Hf2 K1 O6 Sc1 (Amm2), P = 15 GPa by PBEsol → volume per atom 12.4 Å3/atom
SnGe2Se3 (C2/m), at 3 GPa by PBE → volume per atom 23.2 Å3/atom
titanium orthosilicate (TiSiO4) (P2), (010) biaxial strain, ε = +3% by rigid-ion Morse (force field) → volume per atom 16.5 Å3/atom
cobalt(II) selenide (CoSe) (P6_3/mmc) by vdW-DF-C09 → volume per atom 14.6 Å3/atom [experiment: volume = 15.12 Å³/atom (diffraction)]